First-principles data

Y166 (YMn6Sn6) (space group P6/mmm, no. 191) was studied in DFT (r2SCAN) (remark: the magnetic order is undecided), where its largest atomic moment equals 3.73 μB, its magnetisation equals 0.95 T, its size of the spin polarisation at Fermi level equals 39 % and its lead of parallel spins over the best other order equals 0.0 meV per magnetic atom. In experiments on YMn6Sn6 (P6/mmm), the ordered moment is 2.25 μB (for Mn, 2 K, neutron diffraction).
tetragonal Co<sub>4</sub>Zn<sub>3</sub> (space group I4/mmm) was studied in DFT (r2SCAN), where its largest atomic moment equals 1.79 μB, its magnetisation equals 0.93 T, its size of the spin polarisation at Fermi level equals 41.5 % and its lead of parallel spins over the best other order equals 5 meV per magnetic atom.
Co4Pt (space group I4/m) was studied in DFT (r2SCAN), where its largest atomic moment equals 2.04 μB, its magnetisation equals 1.58 T, its size of the spin polarisation at Fermi level equals 73 % and its lead of parallel spins over the best other order equals 102 meV per magnetic atom.
Within r2SCAN+rVV10, MnO (space group I-4m2) is found to have a largest atomic moment of 3.84 μB, a magnetisation of 0.00 T and a lead of parallel spins over the best other order of -293 meV per magnetic atom. In the lab, MnO (Fm-3m) shows an ordered moment of 5 μB (for Mn, neutron diffraction).
tetragonal TiFeNi<sub>6</sub> (space group P4/mmm) was studied in DFT (r2SCAN), where its largest atomic moment equals 3.30 μB, its magnetisation equals 0.69 T, its size of the spin polarisation at Fermi level equals 69 % and its lead of parallel spins over the best other order equals 109 meV per magnetic atom.
Within DFT (r2SCAN), tetragonal Ti<sub>5</sub>VFe<sub>4</sub> (space group P4/mmm) is found to have a largest atomic moment of 1.81 μB, a magnetisation of 0.00 T, a size of the spin polarisation at Fermi level of 0.00 % and a lead of parallel spins over the best other order of -182 meV per magnetic atom.
monoclinic CrMn<sub>3</sub>P<sub>4</sub> (space group Pm) was studied in DFT (r2SCAN), where its largest atomic moment equals 2.97 μB, its magnetisation equals 0.00 T, its size of the spin polarisation at Fermi level equals 0.00 % and its lead of parallel spins over the best other order equals -15 meV per magnetic atom.
Within DFT (r2SCAN), orthorhombic MgCoGa (space group Imma) is found to have a largest atomic moment of 1.52 μB, a magnetisation of 0.37 T, a size of the spin polarisation at Fermi level of 32 % and a lead of parallel spins over the best other order of 10 meV per magnetic atom.
MnCo3 (space group Fm-3m) was studied in DFT (r2SCAN), where its largest atomic moment equals 3.36 μB, its magnetisation equals 2.30 T, its size of the spin polarisation at Fermi level equals 55 % and its lead of parallel spins over the best other order equals 218 meV per magnetic atom. Measurements on Co0.75Mn0.25 (alloy, Fm-3m) find an ordered moment of 0.6 μB (for Co, average moment) and a saturation moment per atom of 0.5 μB (magnetisation).
Within hybrid DFT (HSE06), In2V2O7 (space group Cm) is found to have a largest atomic moment of 0.76 μB and a magnetisation of 0.16 T.
Within DFT (r2SCAN), cubic CuCr<sub>2</sub>S<sub>4</sub> (space group Fd-3m) is found to have a largest atomic moment of 2.68 μB, a magnetisation of 0.50 T, a size of the spin polarisation at Fermi level of 61 % and a lead of parallel spins over the best other order of 42 meV per magnetic atom. In experiments on CuCr2S4 (Fd-3m), the saturation moment per atom is 0.6571 μB (polycrystal, 4.2 K, pendulum magnetometer).
triclinic Cu<sub>2</sub>Zn<sub>3</sub>O<sub>2</sub>(AsO<sub>4</sub>)<sub>2</sub> (space group P-1) was studied in r2SCAN+U+rVV10, where its largest atomic moment equals 0.70 μB, its magnetisation equals 0.00 T and its lead of parallel spins over the best other order equals -3 meV per magnetic atom.